compound  space group  case  theory  remark  result  expt.
(101̄0)-oriented L11 AgPt surface  R3̄m, no. 166  film 5.7 angstroms in thickness  DFT (PBE)  -  calculated band gap 0.00 eV  -
(112̄0)-oriented BGaAlSb₃ surface  P3m1, no. 156  film 6.2 angstroms in thickness  SevenNet-0 (machine-learned potential)  -  surface energy 0.22 J/m²  -
(112̄0)-oriented GaSrSiH surface  P3m1, no. 156  film 6.3 angstroms in thickness  HSE06@PBE  -  calculated band gap 0.41 eV  -
PbSi₅  P3m1, no. 156  Al_Pb center, 1-in-4 replacement  r2SCAN meta-GGA  -  substitution energy -1.11 eV  -
In₂GaSc₃N₆  Pm, no. 6  -  RPBE  doubtful: it includes the strain energy of another functional's geometry  formation energy -0.61 eV per atom  -
Al₆Sr₄O₁₃  I4̄3m, no. 217  -  SevenNet-l3i5 (machine-learned potential)  -  bulk modulus 85 GPa  -
rock-salt TiN  Fm-3m  (001) surface, 6.4 Å film  MEAM (force field)  -  surface energy 1.31 J/m²  -
hexagonal-diamond Ge  P63/mmc  (10-10) surface, 17.3 Å film, hydrogen-capped  HSE06 hybrid DFT  doubtful: the step to a band edge, which was taken from another method's bands, may not hold here  calculated band gap 1.04 eV  -
GaIn₂Sb₃  P3m1, no. 156  -  PBE+D3(BJ)  doubtful  density of states within about 0.4 eV of the Fermi level 0.052 states/eV per atom  -
(100)-oriented RuCePO surface  P4/nmm, no. 129  film 4.0 angstroms in thickness  DFT (PBEsol)  doubtful  density of states within about 0.2 eV of the Fermi level 1.340 states/eV per atom  -
ordered Hf₀.₅Zr₀.₅C  P4/mmm, no. 123  V_Hf× center, 32-atom cell, μ_i = μ_i(pure element)  PET-MAD-S 1.6 (machine-learned potential)  -  formation energy 9.17 eV  -
hcp Mg  P63/mmc  (0001) surface, 20.6 Å film  PBE+D3(BJ)  -  density of states within about 0.2 eV of the Fermi level 0.429 states/eV per atom  -
MoWSe₂Te₂  P6̄m2, no. 187  Fe_Mo center, 1-in-4 replacement  rev-vdW-DF2  -  lattice constant a 3.428 Å; lattice constant c 13.44 Å; mean distance from the doped site to its 6 nearest neighbours 2.504 Å; change in volume per atom -0.237 %  -
(110)-oriented Al₂RuCo surface  P4/mmm, no. 123  film 6.2 angstroms in thickness  DFT (PBEsol)  -  work function 4.89 eV  -
PtSTe  -  two-dimensional crystal  DFT (PBEsol)  doubtful  ionization potential 6.22 eV  -
TiZr₂N₃  P2/m, no. 10  V_Zr× center (site 3 of 3), 24-atom host supercell  DFT (PBEsol)  -  density of states within about 0.4 eV of the Fermi level 0.336 states/eV per atom  -
ordered In₀.₅Ga₀.₅Bi  P4̄m2, no. 115  -  PET-OMat-S (machine-learned potential)  -  volume 29.1 Å³ per atom  -
Sc2CS  R3m  neutral C vacancy, 28-atom cell  DFT (PBE)  -  calculated gap between filled and empty levels 0.000 eV  -
FeMnIn₂O₆  P6̄m2, no. 187  Hg_In center, 1-in-6 replacement  DFT (PBE)  not the ground state  substitution energy 3.19 eV  -
SrCuFeO3  Amm2  (010) surface, 7.9 Å film  MACE-MPA-0 (machine-learned potential)  -  surface energy 0.75 J/m²  -
TaScN₂O  Cmmm, no. 65  -  r2SCAN meta-GGA  -  density 5.472 g/cm³; mean distance to the nearest neighbour 1.951 Å; lattice constant a 5.511 Å; lattice constant b 10.55 Å; lattice constant c 5.637 Å; mean distance from Ta to its 5 nearest neighbours 2.011 Å  -
RuCoCuAl3  Amm2  (010) surface, 4.1 Å film  DFT (PBE)  -  density of states within about 0.2 eV of the Fermi level 0.825 states/eV per atom; spin polarisation near the Fermi level -8.84 %  -
ordered Mg₀.₇₅Zn₀.₂₅O  R3̄m, no. 166  Oᵢ× center, 32-atom host supercell  DFT (PBE)  -  largest shift of a host atom 0.635 Å  -
(110)-oriented chalcopyrite AlCuTe₂ surface  -  film 6.4 angstroms in thickness  DFT (PBEsol)  doubtful: the gap is so narrow that the bands may be crossed or inverted  calculated band gap 0.12 eV  bulk AlCuTe2 (I-42d): band gap = 2.06 eV
Mn2GaSi  Pmn21  (100) surface, 7.7 Å film  DFT-LDA  -  net magnetic moment 1.24 μB per atom  -
TaSe₄  P4/mcc, no. 124  -  PET-MAD-S 1.6 (machine-learned potential)  -  volume 23.0 Å³ per atom  -
(101̄0)-oriented Ti₂ZrN₃ surface  P3̄m1, no. 164  film 8.0 angstroms in thickness  r2SCAN meta-GGA  -  density of states within about 0.2 eV of the Fermi level 0.452 states/eV per atom  -
SnTiAs₂Te₂  Imm2, no. 44  -  PET-OMAD-S (machine-learned potential)  -  lowest optical phonon at the zone centre (negative if imaginary) 58.02 cm⁻¹  -
Sn₃TiO₈  C222, no. 21  Sb_Sn center (site 2 of 2), doped with 11.1% antimony  DFT-LDA  -  calculated widest gap near the Fermi level 1.732 eV; calculated gap between filled and empty levels 0.000 eV  -
(010)-oriented Rh2O3(II)-type In₂O₃ surface  -  film 8.3 angstroms in thickness  r2SCAN meta-GGA  -  electron affinity 5.74 eV  In2O3 (Ia-3): electron affinity = 4.5 eV
Sn₃SiS₄Se₄  P1, no. 1  -  PBE0@PBE  -  calculated band gap 3.22 eV  -
(100)-oriented ordered CrP₀.₅As₀.₅ surface  Pmn2₁, no. 31  film 4.7 angstroms in thickness  DFT (PBEsol)  doubtful  work function 4.77 eV  -